Calculations on the (010) surface of TaAlLi<sub>4</sub>O<sub>6</sub> (#38) (d<sub>slab</sub> = 10.3 Å) with PBE0@PBE yield an ionisation energy of 6.8 eV.
Calculations on the (100) surface of lithium cyanamide (Li<sub>2</sub>CN<sub>2</sub>) (#139) (d<sub>slab</sub> = 3.7 Å) with PBE0@PBE yield an electron affinity of 0.9 eV.
With PBEsol, we obtain for the (010) surface of Ga<sub>3</sub>InAsPSb<sub>2</sub> (#8) (d<sub>slab</sub> = 4.2 Å) a surface energy γ of 0.5 J/m^2.
With r2SCAN+rVV10, we obtain for the (11-20) surface of aluminum monoxycarbide (Al<sub>2</sub>CO) (#187) (d<sub>slab</sub> = 3.5 Å) an ionisation energy of 5.7 eV.
Calculations on a neutral vacancy on the Al sublattice (VAl) (site 2 of 4) in Al<sub>4</sub>TaTi (#38) (supercell size: 36 atoms, reference: pure elements) with PBE (remark: doubtful: it includes the strain energy of another functional's geometry) yield a formation energy E<sub>f</sub> of 1.5 eV.
Calculations on the (110) surface of In<sub>4</sub>Au (#68) (d<sub>slab</sub> = 5.6 Å) with r2SCAN yield a theoretical electronic band gap of 0.0 eV.
Calculations on the (001) surface of KSbS<sub>2</sub> (#15) (d<sub>slab</sub> = 11.9 Å) with PBE yield an electron affinity of 3.3 eV.
With PBE, we obtain for a thin (100)-oriented layer of CuAl<sub>2</sub> (approximately 13 Å thick, with Ir on the outermost Cu sites) a DOS near E<sub>F</sub> (about ±0.2 eV) of 0.390 states/eV per atom.
With PET-OMAD-S (machine-learned potential), we obtain for Au substituting for Ag in LaAgZnAs2 (P3m1) (1 in 6) a substitutional energy of 0.0 eV.
Calculations on sodium tungstate (Na<sub>2</sub>WO<sub>4</sub>) (#227) with HSE06 yield a theoretical widest gap in the density of states around E<sub>F</sub> of 6.753 eV and a theoretical HOMO-LUMO gap of 6.753 eV.
With SevenNet-0 (machine-learned potential), we obtain for the (001) surface of TaCuS<sub>3</sub> (#62) (d<sub>slab</sub> = 5.8 Å) a surface energy γ of 0.2 J/m^2.
Calculations on Au3In (Pmmn) with PET-OMat-S (machine-learned potential) yield a heat of formation of -0.1 eV per atom.
Calculations on a thin (110)-oriented layer of ruthenium aluminide (RuAl) (approximately 11 Å thick, with Ge on the outermost Al sites) with PBEsol yield a work function φ of 4.8 eV.
Calculations on TiSiC<sub>2</sub> (#160) with PBEsol yield an average volume per atom of 12 Å3/atom.
Calculations on HfZrGe<sub>2</sub>Si<sub>2</sub> (#5) with r2SCAN yield a cell parameter a of 5.149 Å, a unit-cell edge length b of 8.788 Å, a lattice parameter c of 5.195 Å, a ρ of 7.664 g/cc, an avg. NN distance r<sub>NN</sub> of 2.678 Å and a Hf–neighbour distance averaged over the 10 closest atoms of 2.860 Å.
With PBEsol, we obtain for a C-for-N substitution (CN) in Al<sub>2</sub>GaInN<sub>4</sub> (#111) (substitution level 1/16) a theoretical widest gap in the density of states around E<sub>F</sub> of 1.171 eV.
With SevenNet-0 (machine-learned potential), we obtain for a Br-for-Se substitution (BrSe) (next to 3 Bi) in a sheet of Bi<sub>3</sub>SbSe<sub>3</sub>Te<sub>3</sub> (substitution level 1/6) a substitutional energy of -0.5 eV.
Calculations on Ga<sub>3</sub>AuZrHf (#160) with PBE yield a DOS near E<sub>F</sub> (about ±0.4 eV) of 0.585 states/eV per atom.
Calculations on the (11-20) surface of RbSbF6 (R-3) (3.9 Å film) with r2SCAN+D3(BJ)-ATM yield a theoretical electronic band gap of 6.7 eV.
With PBE, we obtain for PbCsBrCl<sub>2</sub> (#123) a heat of formation of -1.5 eV per atom.
Calculations on a neutral vacancy on the Ti sublattice (VTi) in TiHfSi<sub>2</sub> (#11) (32-atom simulation cell) with r2SCAN yield a DOS near E<sub>F</sub> (about ±0.4 eV) of 0.408 states/eV per atom.
With PBE, we obtain for a sheet of BiTaS4 (Cm) (3 layers) (remark: doubtful: the cells may differ in a second way, such as a distortion that only some of them made, so their differences needn't come from the stated change) a DOS near E<sub>F</sub> (about ±0.2 eV) of 0.305 states/eV per atom.
With PBE, we obtain for an In-for-Ge substitution (InGe) in SnGeO<sub>4</sub> (#88) (25% In substitution) a ⟨d<sub>NN</sub>⟩ (dopant site, 4-fold coordination) of 2.125 Å and a lattice volume change on a per-atom basis of 3.199 %.
With PBEsol, we obtain for Nb<sub>2</sub>SC MAX phase a cell parameter a of 3.267 Å and a lattice parameter c of 11.56 Å. In experiments on it, a = 3.299 Å (293 K, powder XRD).